Li2TaPO6 (P4/m), under 4 GPa by PBE (remark: without LO-TO splitting) → highest-frequency Γ mode without LO–TO splitting 948 cm-1
Cs2PdI6 (I4/mmm), biaxially strained by +1% in the (001) plane by MACE-MPA-0 (machine-learned potential) (remark: without LO-TO splitting) → highest-frequency Γ mode without LO–TO splitting 195 cm-1
magnesium tin nitride (MgSnN2) (P3m1), biaxially strained by -1% in the (0001) plane by MACE-MPA-0+D3(BJ) (machine-learned potential) (remark: without LO-TO splitting) → highest-frequency Γ mode without LO–TO splitting 653 cm-1
wurtzite gallium(III) arsenide (P63mc), biaxially strained by -0.75% in the (0001) plane by PET-OMAD-S (machine-learned potential) (remark: without LO-TO splitting) → highest-frequency Γ mode without LO–TO splitting 259 cm-1 [measured: GaAs (P63mc): highest zone-centre phonon 267 cm⁻¹ (nanostructure, Raman scattering at room temperature)]
YAu3 (Pm-3m) by PET-OMat-S (machine-learned potential) (remark: without LO-TO splitting) → highest-frequency Γ mode without LO–TO splitting 145 cm-1
calcite-type indium orthoborate by PBEsol (remark: without LO-TO splitting) → highest-frequency Γ mode without LO–TO splitting 1222 cm-1
WZ indium(III) phosphide by PBE+D2 (remark: without LO-TO splitting) → highest-frequency Γ mode without LO–TO splitting 337 cm-1 [measured: InP (zinc blende (B3), F-43m): highest zone-centre phonon 306.9 cm⁻¹ (confocal micro-Raman)]
PbZnSSe (R3m) by PET-OMAD-S (machine-learned potential) (remark: without LO-TO splitting) → highest-frequency Γ mode without LO–TO splitting 215 cm-1